Calculated properties

Q: What does DFT-HSE06 give for the (001) face of AgFeO2 (silver ferrite) [C2/c] (5.0 Å thick film) (remark: doubtful)?
A: The calculated E_gap is 1.76 eV.
Measurements on bulk AgFeO2 (3-layer polytype, R-3m) find an optical gap of 1.82 eV (powder, diffuse reflectance).

Task: estimate the DFT-r2SCAN result for the (001) face of Bi2O2S (bismuth oxysulfide) [Pnnm] (9.5 Å thick film).
Answer: calculated E_gap 0.84 eV

Q: What does HSE03 give for the (110) face of half-Heusler BiPdYb (11.7 Å thick film)?
A: The calculated E_gap is 0.00 eV.

Q: What does DFT-HSE06 give for Ga4AlP4Sb [Cm]?
A: The calculated E_gap is 0.64 eV.

Q: What does HSEsol+SOC give for the (110) surface of Cs2KInCl6 [Fm-3m] (11.5 Å film)?
A: The calculated E_gap is 4.75 eV.

Q: What does DFT-HSE06 give for the (100) face of ordered Cd0.2Hg0.8S0.4Se0.6 [I-4m2] (4.3 Å thick film)?
A: The calculated E_gap is 2.03 eV.

Q: What does DFT-HSE06 give for the (10-10) face of La2Pd3Zn6 [P-62m] (19.8 Å thick film)?
A: The calculated E_gap is 0.00 eV.

Task: estimate the HISS result for the (100) face of CaClInO2 [C2/m] (10.8 Å thick film).
Answer: calculated E_gap 4.07 eV

Q: What does DFT-HSE06 give for the (110) face of ordered Mg0.5Cd0.5S [Pmc2_1] (14.1 Å thick film)?
A: The calculated E_gap is 3.23 eV.

Task: estimate the DFT-r2SCAN result for the (11-20) face of AsBiHg [R3m] (4.0 Å thick film).
Answer: calculated E_gap 0.00 eV

Q: What does DFT-HSE06 give for a film, in (110) orientation, of InNiY2 (about 7 Å thick, orientation given in the ordered crystal's axes, with gallium in place of the outermost indium)?
A: The calculated E_gap is 0.00 eV.

Q: What does DFT-HSE06 give for BaSr2Mg [P4mm]?
A: The calculated E_gap is 0.00 eV.

Task: estimate the DFT-HSE06 result for the (110) face of Pb2S3Sn [Pmmn] (11.7 Å thick film).
Answer: calculated E_gap 1.44 eV

Task: estimate the HISS result for the (010) face of EuIrSn2 [Cmcm] (16.5 Å thick film).
Answer: calculated E_gap 0.00 eV

Q: What does r2SCAN+SOC give for Au2CaCuIn3Y2 [Amm2]?
A: The calculated E_gap is 0.00 eV.

Q: What does DFT-HSE06 give for the (001) face of CeRuSn [C2/m] (9.6 Å thick film)?
A: The calculated E_gap is 0.00 eV.

Q: What does HSEsol give for the (100) face of Hf2N4NbZr [I-4m2] (6.7 Å thick film)?
A: The calculated E_gap is 0.00 eV.

Q: What does HISS give for the (010) face of MoTa5 [Cmmm] (13.8 Å thick film)?
A: The calculated E_gap is 0.00 eV.

Task: estimate the HSE12s+SOC result for the (110) face of CrB-type GeY (11.8 Å thick film).
Answer: calculated E_gap 0.00 eV
Experiment gives bulk GeY (Cmcm) a band gap of 0 eV (metallic, no gap).

Task: estimate the r2SCAN+D3(BJ)-ATM result for the (010) surface of MgCdZn2Se4 [Cm] (6.2 Å film).
Answer: calculated E_gap 2.41 eV

Task: estimate the DFT-HSE06 result for RhYZn4 [F-43m].
Answer: calculated E_gap 0.51 eV

Task: estimate the SCAN result for LaYO3 (lanthanum yttrium oxide) [R-3].
Answer: calculated E_gap 4.50 eV

Q: What does HISS give for AsClTe [P3m1]?
A: The calculated E_gap is 1.93 eV.

Task: estimate the GW (G0W0 from PBEsol) result for TeO3 (tellurium trioxide) [C2/m].
Answer: calculated E_gap 4.74 eV
When TeO3 (VF3-type rhombohedral (phase I, beta-TeO3), R-3c) is measured, the band gap is 3.25 eV (powder).